| compound | symmetry | method | remark | result | experimental value |
|---|---|---|---|---|---|
| W8Ba7RbO32 | P1 | B3LYP | - | largest atomic moment 0.51 μB; magnetisation 0.01 T | - |
| CoCeSb2 | P4/nmm | r²SCAN+rVV10 | the magnetic order is undecided | largest atomic moment 1.39 μB; magnetisation 0.06 T; size of the spin polarisation at Fermi level 61 % | - |
| Ba3CdO | I4/mcm | r²SCAN+rVV10 | - | largest atomic moment 0.26 μB; magnetisation 0.00 T; size of the spin polarisation at Fermi level 0.00 %; lead of parallel spins over the best other order -28 meV per magnetic atom | - |
| Ca2Ir2O7 | Fd-3m | r²SCAN | the magnetic order is undecided | largest atomic moment 0.19 μB; magnetisation 0.08 T; size of the spin polarisation at Fermi level 52 %; lead of parallel spins over the best other order 3 meV per magnetic atom | - |
| MnAgPO4 | P-1 | r²SCAN+U | - | largest atomic moment 4.19 μB; magnetisation 0.00 T; lead of parallel spins over the best other order -8 meV per magnetic atom | - |
| AlFe6Ge | P4/mmm | r²SCAN | - | largest atomic moment 2.58 μB; magnetisation 1.41 T | - |
| Ni4Fe | I4/m | r²SCAN | - | largest atomic moment 3.09 μB; magnetisation 1.26 T; size of the spin polarisation at Fermi level 72 %; lead of parallel spins over the best other order 70 meV per magnetic atom | Ni4Fe (cubic, Fm-3m): saturation magnetisation 1 T (298 K) |
| Ca2Ru3O8 | C2/m | r²SCAN | - | largest atomic moment 1.18 μB; magnetisation 0.00 T; lead of parallel spins over the best other order -54 meV per magnetic atom | - |
| WMn3O6 | R-3 | r²SCANh | - | largest atomic moment 4.12 μB; magnetisation 0.00 T; lead of parallel spins over the best other order -21 meV per magnetic atom | WMn3O6 (Ni3TeO6-type, R3): ordered moment 4.4 μB (for Mn, 5 K, neutron powder diffraction) |
| FeO | C2/c | HSE06 | - | largest atomic moment 3.39 μB; magnetisation 0.00 T; lead of parallel spins over the best other order -54 meV per magnetic atom | FeO (Fm-3m): ordered moment 4.03 μB (for Fe, for the composition Fe₀.₉₉O, at 8 K, by neutron diffraction, on a powder) |
| VMn2Ge | Fm-3m | r²SCAN+rVV10 | - | largest atomic moment 3.46 μB; magnetisation 1.04 T; size of the spin polarisation at Fermi level 43 % | - |
| VCaSiO5 | C2/c | r²SCAN+U | the magnetic order is undecided | largest atomic moment 0.79 μB; magnetisation 0.00 T; lead of parallel spins over the best other order -1 meV per magnetic atom | - |